Computed values

When S$_{5}$SeSn$_{3}$ in P3m1, #156 (+0.75% equibiaxial strain in (0001)) is calculated with PET-MAD-S 1.6+D3(BJ) (machine-learned potential), the lowest optical-branch frequency at the BZ center (negative for an imaginary mode) is 24.01 cm^-1.
Experiment gives Cu3TaSe4 (P-43m) a = 5.664 Å (powder). When Cu3TaSe4 in P-43m is calculated with r2SCAN, the theoretical density is 6.551 g/cc, the average nearest-neighbor distance is 2.416 angstrom, the lattice parameter a is 5.586 angstrom and the mean bond length between the Ta site and its 4 nearest neighbours is 2.435 angstrom.
We ran r2SCAN on AgZnAsO4 in I-4 (-0.75% biaxial strain in the (001) plane) and found that its lowest optical-branch frequency at the BZ center (negative for an imaginary mode) is 53.01 cm^-1, its ⟨ε$_{∞}$⟩ is 3.439 and its long-wavelength index of refraction (isotropic average) is 1.854.
When NiO$_{8}$Re$_{2}$ in P$\bar{3}$m1, #164 (+1% equibiaxial strain in (0001)) is calculated with r2SCAN+rVV10, the out-of-plane strain normal to (0001) is -2.078 %.
When Ti2VSi2 in P4/mbm (+1% uniaxial strain along [110]) is calculated with r2SCAN, the lowest optical-branch frequency at the BZ center (negative for an imaginary mode) is 147.7 cm^-1.
When S$_{3}$Se$_{2}$TeZn$_{6}$ in R3m, #160 is calculated with r2SCAN, the CBM effective mass is 0.16 m_0.
We ran HSE06 on Al$_{2}$MoRu$_{3}$ in P4/mmm, #123 and found that its volume per atom is 13.6 A^3/atom.
We ran HSE06+D3(BJ) on GeIrSe$_{4}$ in P$\bar{1}$, #2 and found that its theoretical bandgap energy is 0.00 eV.